DFT results

## Pt7AuSn [Imm2, No. 44]
MACE-MPA-0 (machine-learned potential) results
GH: 37.98 GPa
VRH Young's modulus: 107.3 GPa
Poisson's ratio νH in the Hill approximation: 0.412
isotropic aggregate VP: 3.667 km s⁻¹
transverse acoustic velocity vT in polycrystalline form: 1.415 km s⁻¹
ΘD (elastic): 188.2 K

## Ni2CuAl4 [R-3m]
HLE17 results
electronic DOS in a window of about ±0.2 eV centered on the Fermi energy: 0.308 states/eV per atom

## ScAuGa [P-6m2, No. 187]
HSE06 results
electronic DOS in a window of about ±0.2 eV centered on the Fermi energy: 0.303 states/eV per atom
Fermi velocity averaged over the Fermi surface: 8.102 10⁵ m/s

## gurimite (Ba3V2O8), +2% biaxial strain in the (0001) plane
SCAN+rVV10 results
calculated minimum direct band gap: 4.353 eV
experimental value: unstrained Ba3V2O8 (R-3m): band gap 3.57 eV (powder, UV-vis diffuse reflectance)